DFT results

orthorhombic SbB$_3$N$_4$ (Pmm2, No. 25) / rev-vdW-DF2 / heat of formation: -0.1 eV/atom
trigonal CdZnTe$_2$ (P3m1, No. 156), -0.75% uniaxial strain along [11-20] / GGA-PBEsol / theoretical electronic band gap: 0.7 eV
tetragonal HfSi$_2$N$_4$ (I$\bar{4}$2d, No. 122) / GFN1-xTB (tight binding) (remark: doubtful: it relaxed to a cell whose proportions differ from the given one's by over 8%) / atomic volume: 12 Å3/atom
monoclinic Ge$_2$SeTe (Cm, No. 8), Cm order with 39% unlike pairs / GLLB-SC / orientationally averaged effective hole mass (harmonic average): 0.255 m₀
tetragonal Na$_2$FeCdAs$_2$ (P$\bar{4}$m2, No. 115), spins alternating (100) planes / GGA-PBE / theoretical electronic band gap: 0.0 eV
orthorhombic VReIrPt (Pmm2, No. 25) / LAK (remark: doubtful: it includes the strain energy of another functional's geometry) / heat of formation: -0.4 eV/atom
orthorhombic AlB$_5$N$_6$ (Amm2, No. 38), at 8 GPa / HSE06 hybrid DFT / theoretical electronic band gap: 3.0 eV
Pd3PtGe2Ga2 (Pm), on the lattice of Pd3PtGe2Si2 / RPBE / density of states at the Fermi energy: 0.301 states/eV per atom
tetragonal BaCuOF (P4/nmm, No. 129) / SevenNet-0 (machine-learned potential) / atomic volume: 16 Å3/atom
CuInTe2 (R3m) / RPBE / DOS within ~0.2 eV of E$_F$: 0.118 states/eV per atom
rhombohedral Li$_2$NbBiO$_6$ (R$\bar{3}$, No. 148) / GGA-PBEsol / heat of formation: -2.0 eV/atom
Li2TiTeO6 (R3) / revTPSS / atomic volume: 10 Å3/atom
antiperovskite Fe$_3$GaN / GGA-PBE / heat of formation: -0.2 eV/atom
SrCaVO4 (I4mm) / GGA-PBE / magnetic moment per atom: 0.1 Bohr magnetons per atom
zinc-blende indium phosphide / GFN1-xTB (tight binding) / atomic volume: 27 Å3/atom; vs expt.: volume 25.27 Å³/atom (diffraction)
orthorhombic Mo$_2$SSe$_3$ (Imm2, No. 44), +2% biaxial strain in the (010) plane / DFT-LDA / CBM effective mass: 0.62 m₀
cubic palladium (Im$\bar{3}$m, No. 229) / GGA-PBEsol / density: 12.06 g/cc / nearest-neighbor distance averaged over all atoms: 2.670 angstrom / cell length a: 3.083 angstrom / avg. NN distance at the Pd site (8 neighbors): 2.670 angstrom; vs expt.: Pd (Fm-3m): density 12 g/cm³ (near STP)
monoclinic HfTa$_3$Cr$_2$C$_6$ (C2, No. 5), spins ferromagnetic / GGA-PBEsol / magnetic moment per atom: 0.3 Bohr magnetons per atom
Rb2Ge2Br3I3 (Cm), on the lattice of Cs2Ge2Br3I3 / LAK / CBM effective mass: 0.09 m₀
β-sodium disulfide, at 6 GPa / SevenNet-l3i5 (machine-learned potential) / atomic volume: 19 Å3/atom; vs expt.: NaS (R-3m) at ambient pressure: volume 26.23 Å³/atom (diffraction)
Cr3SiP (P-421m) / GGA-PBEsol / magnetic moment per atom: 0.2 Bohr magnetons per atom
NiCu2Al3 (Fmm2), on the lattice of IrCu2Al3 / vdW-DF-C09 / DOS within ~0.2 eV of E$_F$: 0.445 states/eV per atom
MoMn3Ge4 (R3) / GGA-PBE / theoretical electronic band gap: 0.0 eV
trigonal PdNi$_6$Cu$_2$Sn$_3$ (P$\bar{3}$m1, No. 164), -4.5% biaxial strain in the (0001) plane, other dimensions held / GGA-PBEsol / DOS within ~0.4 eV of E$_F$: 0.496 states/eV per atom / E$_{strain}$: 80.91 meV atom⁻¹ / half-trace of the in-plane stress tensor (compression negative): -24.88 GPa